DFT results

Crystal, Space group, Case, Theory, Remark, Result, lab value
Nb1 Re1 Si1, "P-62m, no. 189", "(10-10) surface plane, 5.9 Å film", PBE, -, surface energy 2.7 J/m², -
Cd2SSe, R-3m, "Cl substituting for S, 25% Cl", PBEsol, doubtful, density of states within about 0.4 eV of the Fermi level 0.098 states/eV per atom, -
hafnium zirconate (HfZrO4), "Pmmn, no. 59", "(100) surface plane, 5.3 Å film", HSE06@PBE, -, electron affinity 1.4 eV, -
In2 N5 Sc3, -, "(100) thin film, about 9 Å thick ({211} on the underlying cubic axes), with Ga for the outermost Sc", PBEsol, -, ionization potential 4.7 eV, -
Ge1 Si1, "R-3m, no. 166", "(11-20) surface plane, 7.9 Å film, hydrogen-capped", MS2, -, ionization potential 4.9 eV, -
Ba4 O10 Pt1 Ti2, "Cmce, no. 64", "vanadium atom occupying a titanium lattice site, 1 in 4", PBE, -, substitution energy 2.1 eV, -
Fe2CoNi, Pmmm, -, SevenNet-0 (machine-learned potential), without LO-TO splitting, highest zone-center phonon frequency 265 cm⁻¹, -
α-cristobalite silicon(IV) oxide, -, "(100) surface plane, 4.9 Å film", HSE06@PBE, -, theoretical band gap 7.7 eV, bulk SiO2 (amorphous): band gap = 8.9 eV (approximate)
Al1 Ga1 O3, "Cm, no. 8", -, HSE06@PBE, -, theoretical band gap 4.7 eV, "Al1 Ga1 O3 (alloy, R-3c): band gap = 6.45 eV (film, XPS energy-loss onset)"
MnP-type nickel monogermanide, -, "(100) surface plane, 10.8 Å film", PBEsol, doubtful: it includes the strain energy of another functional's geometry, surface energy 2.0 J/m², -
rock salt lead monotelluride, "Fm-3m, no. 225", "(001) surface plane, 16.4 Å film", LDA, doubtful: it includes the strain energy of another functional's geometry, surface energy 0.3 J/m², -
Cd1 Cu1 Mg2 O6 Zn2, "Cm, no. 8", -, PBE+D3, -, largest spin moment on one atom 0.583 μB, -
Mo7 N8 W1, "Pmm2, no. 25", "phosphorus atom occupying a nitrogen lattice site (site 3 of 4), 12.5% P", MS2, -, density of states within about 0.4 eV of the Fermi level 0.418 states/eV per atom, -
Ga1 O3 Y1, "R-3c, no. 167", -, LAK, doubtful, hole mass (harmonic mean over directions) 1.660 m_e, -
C2 Nb1 Ta1, -, "(10-10) thin film, about 8 Å thick, with P for the outermost C", PBEsol, -, work function 5.0 eV, -
C3 Mo2 W1, "P-6m2, no. 187", "(11-20) surface plane, 7.2 Å film", r²SCAN+SOC, -, work function 4.4 eV, -
sodium bismuth disulfide (NaBiS2), "R-3m, no. 166", "(11-20) surface plane, 8.1 Å film", revTPSS, -, electron affinity 2.8 eV, -
NbNO, I41md, "(110) surface, 8.4 Å film", PBEsol, -, theoretical band gap 1.7 eV, NbNO (P21/c): band gap = 2.1 eV (film)
C1 N2 Nb2 V1, "I4/mmm, no. 139", "(001) surface plane, 13.4 Å film", PBEsol, -, density of states within about 0.2 eV of the Fermi level 0.557 states/eV per atom, -
Al1 B1 P2, "P3m1, no. 156", -, PBE, -, theoretical widest gap near the Fermi level 0.572 eV; theoretical gap between filled and empty levels 0.572 eV, -
β-hafnium nitride bromide, -, "2D slab, 3 layers", LDA, -, electron affinity 4.5 eV, -
1T-titanium(IV) selenide, -, -, PBE, -, density of states within about 0.2 eV of the Fermi level 0.312 states/eV per atom; mean Fermi velocity 4.189 10⁵ m/s, -
Ge3 Si2 Sn1, "Imm2, no. 44", "(010) surface plane, 12.1 Å film, hydrogen-capped", LAK, doubtful: it includes the strain energy of another functional's geometry, surface energy relative to the bulk and H2 molecules 0.150 J/m², -
Co1 Cu1, "P-6m2, no. 187", -, LDA, -, volume 11 Å³ per atom, -
lanthanum yttriate (LaYO3), "P-3m1, no. 164", "phosphorus atom occupying an oxygen lattice site (next to 4 Y), 1 in 18", MACE-MPA-0 (machine-learned potential), -, substitution energy 6.0 eV, -
SnSSe, P2/m, "sheet, 5 layers", PBE+D3(BJ), -, cleavage energy 0.4 J/m², -
ZrMoS3Te, P3m1, "V substituting for Zr, 1 in 4", PBE, -, density of states within about 0.4 eV of the Fermi level 0.373 states/eV per atom; spin polarisation near the Fermi level 10.19 %; net spin moment of the cell 2.727 μB; largest spin moment on one atom 1.851 μB, -
Ba1 Cd1 O4 Pb1, "I4mm, no. 107", -, PBE, -, density 7.351 g/cm³; mean distance to the nearest neighbour 2.183 Å; lattice constant a 4.322 Å; lattice constant c 12.60 Å; mean distance from Ba to its 9 nearest neighbours 2.925 Å; mean distance from Cd to its 9 nearest neighbours 2.842 Å, -
Al5 B2 P7, "Cm, no. 8", "mercury atom occupying an aluminum lattice site (site 1 of 3), 1 in 10", r2SCAN, -, lattice constant a 6.483 Å; lattice constant b 25.76 Å; lattice constant c 3.605 Å; mean distance from the doped site to its 4 nearest neighbours 2.499 Å; change in volume per atom 0.860 %, -
Mo1 Si4 W1, "P4/mmm, no. 123", "(101) surface plane, 5.9 Å film", PBE, -, work function 5.1 eV, -
Bi1 Sb1 Te3, "P21/m, no. 11", "2D slab, 1 layer", HSE06@PBE, -, theoretical band gap 1.3 eV, -
Hf2ZrS4Se2, C2/m, -, PBE+D3(BJ), -, hole mass (harmonic mean over directions) 0.532 m_e, -